Calculated properties

## Cd1 O6 Pa2 in Immm
r²SCAN+U results
volume per atom: 13.0 Å^3/atom

## Al3 Co1 Re5 in Fmm2
DFT (r2SCAN) results
volume per atom: 13.7 Å^3/atom

## PbCo(TeO3)2 in P21/c
r²SCAN+U results
volume per atom: 14.9 Å^3/atom

## CuC<sub>6</sub>N<sub>2</sub>H<sub>8</sub>Cl in C2/c
r²SCAN+rVV10 results
volume per atom: 9.9 Å^3/atom
experimental value: volume 10.47 Å³/atom (200 K, diffraction)

## H8 N2 S4 in P2<sub>1</sub>2<sub>1</sub>2
r²SCAN+rVV10 results
volume per atom: 14.3 Å^3/atom

## Cl6 Ni1 V1 in R-3
r²SCAN+rVV10 results
volume per atom: 20.0 Å^3/atom

## Bi2 K2 Li1 Sc1 in Ibam
DFT (PBE) results
volume per atom: 34.8 Å^3/atom

## L10 manganese aluminum
DFT (PBE) results
volume per atom: 13.2 Å^3/atom

## LiBePO<sub>4</sub> (lithium beryllium phosphate) in P2<sub>1</sub>/c
DFT (r2SCAN) results
volume per atom: 9.9 Å^3/atom

## Y2Ni9Al8 in R-3m, no spin
DFT (r2SCAN) results
volume per atom: 13.7 Å^3/atom

## Be1 Eu1 O4 Si1 in I-4
DFT (r2SCAN) results
volume per atom: 12.4 Å^3/atom

## C7 Os2 W8 in R-3m
DFT (r2SCAN) results
volume per atom: 11.2 Å^3/atom

## Li1 O6 Ru1 U1 in P-31c
r²SCAN+U results
volume per atom: 11.4 Å^3/atom

## C3 Gd2 Mn2 in C2/m
DFT (r2SCAN) results
volume per atom: 13.6 Å^3/atom

## Fe1 N1 Sr1 in Cmcm
DFT (r2SCAN) results
volume per atom: 20.2 Å^3/atom

## Cr1 O7 Sb1 Sr3 in I4mm
r²SCAN+U results
volume per atom: 13.4 Å^3/atom

## Sc2SnC in P63/mmc
DFT (r2SCAN) results
volume per atom: 18.2 Å^3/atom

## beta-TeO2 in Pbca
r²SCAN+D4 results
volume per atom: 15.4 Å^3/atom
experimental value: volume 15.36 Å³/atom (diffraction)

## double perovskite Ba<sub>2</sub>YbRuO<sub>6</sub>
DFT (r2SCAN) results
volume per atom: 14.3 Å^3/atom

## Ca1 F11 Li1 Zr2 in P1
DFT (r2SCAN) results
volume per atom: 14.3 Å^3/atom

## B1 N5 Sr2 in R-3m
r²SCAN+rVV10 results
volume per atom: 17.9 Å^3/atom

## F5 I1 Mn1 Sr2 in Immm
hybrid DFT (HSE06) results
volume per atom: 17.9 Å^3/atom

## Gd2 Mg7 Ru1 in P4/mmm
DFT (r2SCAN) results
volume per atom: 23.2 Å^3/atom

## Ba1 F6 Re1 in R-3
DFT (r2SCAN) results
volume per atom: 14.4 Å^3/atom

## K<sub>2</sub>TiBr<sub>6</sub> (potassium hexabromotitanate(IV)) in Fm-3m
DFT (PBE) results
volume per atom: 33.3 Å^3/atom

## Mg1 O4 Te1 in P2<sub>1</sub>/c
DFT (r2SCAN) results
volume per atom: 11.2 Å^3/atom

## Cl3 Hg1 Rb1 in P4/mmm
r²SCAN+rVV10 results
volume per atom: 27.5 Å^3/atom

## Ce1 Ga1 Si2 in P-3m1
DFT (r2SCAN) results
volume per atom: 20.8 Å^3/atom

## Ni2 Si1 Zn1 in P2<sub>1</sub>
DFT (r2SCAN) results
volume per atom: 11.4 Å^3/atom

## KNO<sub>3</sub> (nitrate of potash) in Pmmn
DFT (PBE) results
volume per atom: 15.3 Å^3/atom
experimental value: KNO3 (R3m): volume 15.92 Å³/atom (diffraction)

## LaSI (lanthanum sulfoiodide) in Cmcm
DFT (PBE) results
volume per atom: 46.5 Å^3/atom

## Al1 H6 Li1 Mg1 in P-31c
DFT (r2SCAN) results
volume per atom: 8.7 Å^3/atom